compound; symmetry; case; theory; remark; ω_max(Γ) [cm^-1]; expt.
cadmium telluride; -; [001] axis strained uniaxially by +1.6%; r2SCAN; without LO-TO splitting; 136; unstrained CdTe (F-43m): highest zone-centre phonon 141 cm⁻¹ (Raman scattering)
rhombohedral K4CdP2; R-3m; lattice fixed to that of K4ZnP2; PBE; without LO-TO splitting; 351; unstrained K4CdP2 (R-3m): highest zone-centre phonon 355 cm⁻¹ (powder, far-infrared absorption)
L21 MnCo2Si; -; -; MACE-MPA-0 (machine-learned potential); without LO-TO splitting; 315; -
trigonal SnSiC2; P3m1; -; PET-MAD-S 1.6+D3(BJ) (machine-learned potential); without LO-TO splitting; 903; -
tetragonal Li2ZnCdP2; P-4m2; [100] axis strained uniaxially by +1%; CHGNet 0.3.0 (machine-learned potential); without LO-TO splitting; 298; -
hcp K; P63/mmc; -; PET-OMAD-S (machine-learned potential); without LO-TO splitting; 80; -
trigonal Mo3Ru6Co; P3m1; -; PET-OMat-S (machine-learned potential); without LO-TO splitting; 246; -
rhombohedral B5P3As2; R3m; -; PET-OMAD-S (machine-learned potential); without LO-TO splitting; 775; -
trigonal manganese iodide; P-3m1; -; LDA+U; "not the ground state; without LO-TO splitting"; 190; -
GeSi3; P3m1; +2% biaxial strain in the (10-10) plane; LDA; without LO-TO splitting; 479; Si0.75Ge0.25 (diamond-type random alloy, Fd-3m): highest zone-centre phonon 502 cm⁻¹ (film, 300 K, Raman scattering)
tetragonal Na4Cl3Br; P4/mmm; -; SevenNet-0 (machine-learned potential); without LO-TO splitting; 200; -
orthorhombic NaInSTe; I212121; -; PET-OMat-S (machine-learned potential); "doubtful: it relaxed to a cell whose proportions differ from the given one's by over 8%; without LO-TO splitting"; 280; -
trigonal Ga2AlAs2Sb; P3m1; -; PBEsol; without LO-TO splitting; 330; -
trigonal HgZnS2; P3m1; -; PET-MAD-S 1.6 (machine-learned potential); without LO-TO splitting; 323; -
tetragonal PdCd2; I4/mcm; -; PBEsol; without LO-TO splitting; 217; -
tetragonal TiTaC2; P4/mmm; [100] axis strained uniaxially by +1%; r2SCAN; without LO-TO splitting; 626; -